NaCl-type BaSe was studied in PBE+D3 (remark: of the electrons alone, at long wavelengths), where its refractive index n equals 2.31 and its n_max − n_min equals 0.000. In experiments on BaSe (Fm-3m), the refractive index is 2.268 (B1, at 589 nm).
kieserite-type FeSO₄·H₂O was studied in PBE+D3 (remark: D3 may have made this false), where its bulk elastic modulus equals 51 GPa. In the lab, it shows a bulk modulus of 45 GPa (high-pressure diffraction).